Task: estimate the MACE-MPA-0 (machine-learned potential) result for Ge2C (I4/mmm, No. 139) (remark: doubtful: it includes the strain energy of another functional's geometry).
Answer: formation energy 1.35 eV per atom

Q: What does rev-vdW-DF2 give for GeSe (Ibam, No. 72)?
A: The formation energy is -0.15 eV per atom.
In the lab, GeSe (Pnma) shows a formation enthalpy of -50.3 kJ/mol (298.15 K).

Task: estimate the WC result for SbFeO3 (R3c) (remark: not the ground state; doubtful: it includes the strain energy of another functional's geometry).
Answer: formation energy -1.16 eV per atom

Q: What does SCAN give for Pb2ZrTiO6 (P4mm) (remark: doubtful: it includes the strain energy of another functional's geometry)?
A: The formation energy is -2.70 eV per atom.

Q: What does DFT-PBE give for HfZr2CN2 (C2/c, No. 15)?
A: The formation energy is -1.54 eV per atom.

Task: estimate the MACE-MPA-0 (machine-learned potential) result for Re3P (I-42m, No. 121).
Answer: formation energy -0.09 eV per atom

Q: What does optB88-vdW give for HfTaTi2Si4 (Pmmm, No. 47) (remark: doubtful: it includes the strain energy of another functional's geometry)?
A: The formation energy is -0.33 eV per atom.

Q: What does DFT-PBEsol give for BaMgHfTiO6 (F-43m, No. 216)?
A: The formation energy is -2.92 eV per atom.

Task: estimate the DFT-PBEsol result for PbPSe3 (P2_1/c, No. 14).
Answer: formation energy -0.31 eV per atom

Q: What does r2SCAN+rVV10 give for Sn2Sb2O5 (P-3m1)?
A: The formation energy is -0.84 eV per atom.

Task: estimate the DFT (LDA) result for Sb2SiO5 (Cmc2_1, No. 36).
Answer: formation energy -2.17 eV per atom

Q: What does PBE+U give for Rb2Pd3CrO6 (R-3m, No. 166)?
A: The formation energy is -1.47 eV per atom.

Task: estimate the DFT-PBE result for NbC (P-6m2).
Answer: formation energy -0.20 eV per atom
When NbC (Fm-3m) is measured, the formation enthalpy is -138.9 kJ/mol, or -0.7198 eV/atom (298 K).

Q: What does DFT-PBE give for CdMnO2 (R3m, No. 160) (remark: not the ground state)?
A: The formation energy is -1.15 eV per atom.

Task: estimate the DFT-PBE result for VMoC2 (P4/mmm).
Answer: formation energy -0.20 eV per atom

Q: What does MACE-MPA-0 (machine-learned potential) give for GeHfO4 (P-421m)?
A: The formation energy is -2.67 eV per atom.

Task: estimate the DFT (r2SCAN) result for ordered Si0.5Ge0.5 (Pmm2, No. 25).
Answer: formation energy 0.01 eV per atom

Task: estimate the MACE-MPA-0 (machine-learned potential) result for TiGaO3 (R3c, No. 161).
Answer: formation energy -2.42 eV per atom

Q: What does DFT-PBE give for L12 Pt3Sn (Pm-3m)?
A: The formation energy is -0.38 eV per atom.
In the lab, it shows a formation enthalpy of -200.8 kJ/mol (298 K, direct calorimetry).

Q: What does DFT-PBEsol give for Co2PtAl4 (Cm, No. 8)?
A: The formation energy is -0.54 eV per atom.

Task: estimate the optB88-vdW result for ReSTe (R3m, No. 160).
Answer: formation energy -0.04 eV per atom

Q: What does vdW-DF2 give for GeSnO2 (P4mm)?
A: The formation energy is -1.40 eV per atom.

Task: estimate the DFT-PBE result for ferroelectric orthorhombic ZrO2.
Answer: formation energy -3.41 eV per atom
Experiment gives ZrO2 (α, monoclinic, P21/c) a formation enthalpy of -263.04 kcal/mol (single crystal, 298.15 K).

Q: What does DFT-PBEsol give for Ba3SrNb2O9 (P-3m1, No. 164)?
A: The formation energy is -3.03 eV per atom.

Task: estimate the RPBE result for La2CuTiO6 (Fm-3m, No. 225) (remark: doubtful: it includes the strain energy of another functional's geometry).
Answer: formation energy -2.56 eV per atom

Q: What does r2SCAN+rVV10 give for Cu2Pt (R32, No. 155) (remark: doubtful: it includes the strain energy of another functional's geometry)?
A: The formation energy is -0.11 eV per atom.

Task: estimate the MACE-MPA-0+D3(BJ) (machine-learned potential) result for Mg2ZnO3 (P-3m1, No. 164).
Answer: formation energy -2.48 eV per atom

Q: What does optB88-vdW give for NaLaSn2O6 (P4/mmm, No. 123) (remark: doubtful: it includes the strain energy of another functional's geometry)?
A: The formation energy is -2.23 eV per atom.

Task: estimate the MACE-MPA-0 (machine-learned potential) result for Co3Ag3Sb2 (P4mm).
Answer: formation energy 0.14 eV per atom

Q: What does DFT-PBE give for AgCuHg (Imma) (remark: doubtful: it includes the strain energy of another functional's geometry)?
A: The formation energy is 0.18 eV per atom.

Task: estimate the DFT-PBEsol result for Li2VF6 (P42/mnm).
Answer: formation energy -2.94 eV per atom

Q: What does MS2 give for HfSiCSn (P3m1) (remark: doubtful: it includes the strain energy of another functional's geometry)?
A: The formation energy is 0.57 eV per atom.